Calculated properties

crystal & space group & case & method & result & lab value \\
\hline
delta-AlO(OH) & Pmn21, no. 31 & temperature: 300, grain: 20 & Boltzmann equation in PET-MAD, on a structure that the potential relaxed and DFT didn't & mean lattice thermal conductivity κL at room temperature (BTE, machine learning potential) 26.06 W m⁻¹ K⁻¹; largest principal value of the lattice thermal conductivity tensor at room temperature (machine learning interatomic potential, phonon BTE) 34.19 W m⁻¹ K⁻¹; min. principal κL (300 K, BTE, MLIP) 20.80 W m⁻¹ K⁻¹; κL anisotropy (max/min) at room temperature from the phonon BTE with an ML potential 1.64; mean lattice contribution to the thermal conductivity at room temperature with all elements monoisotopic (Boltzmann equation, machine-learnt potential) 26.19 W m⁻¹ K⁻¹; MLIP-BTE average phonon linewidth normalized by frequency at room temperature 0.74 % & thermal conductivity 10.9 W/(m K) (polycrystal, 295 K, time-domain thermoreflectance) \\
SrPd3Zn2 & P6/mmm, no. 191 & (10-11) facet & r2SCAN & γ_surf 1.27 J/m^2 & - \\
Fe12As5 & R32, no. 155 & (0001) facet & r2SCAN+rVV10 & γ_surf 1.48 J/m^2 & - \\
Nd2O2(CN2) & P-3m1, no. 164 & - & r2SCAN & lattice thermal conductivity κa at room temperature from r2SCAN BTE calculations 10.81 W m⁻¹ K⁻¹; phonon thermal conductivity along b at room temperature from r²SCAN Boltzmann transport calculations 10.81 W m⁻¹ K⁻¹; lattice thermal conductivity κL in the c direction at room temperature from the phonon BTE with the r2SCAN functional 5.22 W m⁻¹ K⁻¹; κ-weighted median phonon MFP (r2SCAN, BTE, 300 K) 30.5 nm; average lattice thermal conductivity κL at room temperature without isotope scattering (Boltzmann transport equation, r2SCAN) 9.09 W m⁻¹ K⁻¹; τ_4ph⁻¹/τ_tot⁻¹ for heat-carrying modes (r2SCAN-BTE, T = 300 K) 17.0 % & - \\
TeSeBr & P-1, no. 2 & - & r2SCAN+rVV10 & κ-weighted median phonon MFP (r2SCAN, BTE, 300 K) 5.6 nm; τ_4ph⁻¹/τ_tot⁻¹ for heat-carrying modes (r2SCAN-BTE, T = 300 K) 14.9 % & - \\
PbGe3Se4 & Pm, no. 6 & - & r2SCAN+rVV10 & K0 31 GPa & - \\
SrIn2P2 & P63/mmc, no. 194 & - & r2SCAN+rVV10 & V/N 26.1 Å³/atom & volume 25.86 Å³/atom (90 K, diffraction) \\
Dy3Co2Ge4 & C2/m, no. 12 & - & r2SCAN & shear modulus of elasticity 61 GPa; tensile modulus 152 GPa & - \\
LiMo2O4 & Imma, no. 74 & - & r2SCAN+U & frequency of the lowest-lying optical mode 99 cm⁻¹ & - \\
CdGeO3 & C2/c, no. 15 & - & r2SCAN & shear modulus of elasticity 40 GPa; tensile modulus 108 GPa & - \\
Sc6WO12 & R-3, no. 148 & temperature: 300, grain: 20, mass of: Sc, mass: 114.8 & Boltzmann equation in r2SCAN, with Sc's mass set to 114.8 & mean phonon thermal conductivity κph for 20 nm grains at room temperature from the Boltzmann transport equation with r2SCAN force constants and an altered mass for one atomic species 2.21 W m⁻¹ K⁻¹ & - \\
CeHf7O16 & P1, no. 1 & - & HSE06 & net spin moment 0.00 μB/atom & - \\
LaBN2 & P-1, no. 2 & - & r2SCAN & formation energy -1.56 eV atom⁻¹ & - \\
MgTeO4 & P2/c, no. 13 & - & perturbation theory (r2SCAN) & ε∞ (AMSET input) 3.6 & - \\
Mg2Ni3Zn & P63/mmc, no. 194 & - & r2SCAN & density ρ 6.00 g/cm³; energy relative to competing phases 2 meV atom⁻¹; E_coh 3.34 eV atom⁻¹; density of states at the Fermi level 0.69 per eV per atom & - \\
Mg2GeSiN4 & Pc, no. 7 & temperature: 300 & Boltzmann equation in PET-MAD, on a structure that the potential relaxed and DFT didn't & relative coherence contribution to the lattice thermal conductivity at room temperature (BTE, machine-learned potential) 0.39 %; MLIP-BTE ratio of four-phonon to total scattering for heat-conducting modes at room temperature 1.6 %; Λ50 at room temperature (phonon BTE, MLIP) 214.5 nm; phonon thermal conductivity along a at room temperature from the BTE with MLIP force constants 50.15 W m⁻¹ K⁻¹; BTE-calculated LTC along the b axis at room temperature using a machine-learning force field (MLFF) 49.49 W m⁻¹ K⁻¹; κL along c at room temperature (MLIP-BTE) 50.32 W m⁻¹ K⁻¹ & - \\
Mg2Sn2As3P & C2, no. 5 & - & r2SCAN+rVV10 & shear modulus of elasticity 26 GPa; tensile modulus 67 GPa & - \\
Pb2P2Se6 & P21/c, no. 14 & - & strained cells' levels (r2SCAN, without spin-orbit coupling) & DP constant for holes 1.2 eV & - \\
Pr2ZnSb4 & P-4m2, no. 115 & - & r2SCAN & shear modulus of elasticity 31 GPa; tensile modulus 81 GPa & - \\
GaAl2N3 & Cmc21, no. 36 & - & r2SCAN & electron effective mass 0.30 m_e & - \\
Y2SiTe & R-3m, no. 166 & - & HSE06 & formation energy -1.28 eV atom⁻¹ & - \\
Cu13Al3 & P4/mmm, no. 123 & - & r2SCAN & V/N 11.9 Å³/atom & - \\
In7GaP8 & F-43m & - & r2SCAN+rVV10 & K0 72 GPa & - \\
AgHg2AlTe4 & I-42m, no. 121 & - & r2SCAN & electron-phonon coupling strength calculated with r2SCAN at a hole concentration of 0.1 per atom 0.47; r2SCAN ωln for hole doping of 0.1 per atom 5.9 meV; superconducting Tc from an anisotropic r2SCAN calculation at a hole concentration of 0.1 per atom 0.5 K; superconducting Tc at 0.1 holes/atom (r2SCAN) 0.5 K & - \\